Calculated properties

At the GGA-PBEsol level, ZrNbCu2Sn4 (space group Cm) shows a mean atomic volume of 19 Å³ per atom.
According to r²SCAN, Zr$_3$CdC$_2$ (space group P6$_3$/mmc, no. 194) has a mean atomic volume of 17 Å³ per atom.
According to r²SCAN, Ni$_2$Cu$_2$LiLa (space group P$\bar{3}$m1, no. 164) has a mean atomic volume of 16 Å³ per atom.
At the HSE level, SrBaCs$_2$Te$_2$F$_2$ (space group P4mm, no. 99) (at 1.5 GPa) shows a mean atomic volume of 32 Å³ per atom.
At the GFN1-xTB (tight binding) level, In$_2$PAs (space group Pm, no. 6) (+0.5% biaxial strain in the (100) plane) shows a mean atomic volume of 27 Å³ per atom.
According to GGA-PBEsol, Co$_3$SrB (space group Imma, no. 74) has a mean atomic volume of 14 Å³ per atom.
At the r²SCAN level, NbTaV$_2$O$_8$ (space group Pnc2, no. 30) (at 12 GPa) shows a mean atomic volume of 10 Å³ per atom.
According to SevenNet-0 (machine-learned potential), TiBiO$_3$ (space group P6$_3$/mmc, no. 194) has a mean atomic volume of 14 Å³ per atom.
At the r²SCAN level, CdInSb (space group R3m, no. 160) shows a mean atomic volume of 28 Å³ per atom.
According to GGA-PBEsol, AlB2-type VB$_2$ (space group P6/mmm, no. 191) has a mean atomic volume of 8 Å³ per atom. Experiment gives it a volume of 7.82 Å³/atom (diffraction).
According to GGA-PBEsol, Sc3Co2Ga (space group P4/mmm) (no spin) has a mean atomic volume of 16 Å³ per atom.
According to GGA-PBEsol, Ba$_2$OHI (space group P$\bar{1}$, no. 2) (P-1 order with 43% unlike pairs) (remark: doubtful: it relaxed to a cell whose proportions differ from the given one's by over 8%) has a mean atomic volume of 29 Å³ per atom.
At the PET-OMat-S (machine-learned potential) level, Ni$_2$CoPt$_2$Fe$_2$ (space group C2/m, no. 12) shows a mean atomic volume of 12 Å³ per atom.
According to r²SCAN+SOC, WMo5N3 (space group P3m1) has a mean atomic volume of 12 Å³ per atom.
At the r²SCAN level, cubic K$_2$SiF$_6$ (space group Fm$\bar{3}$m, no. 225) shows a mean atomic volume of 14 Å³ per atom. When it is measured, the volume is 14.47 Å³/atom (diffraction).
At the SevenNet-0+D3(BJ) (machine-learned potential) level, ZrCdF$_6$ (space group Cmme, no. 67) shows a mean atomic volume of 13 Å³ per atom.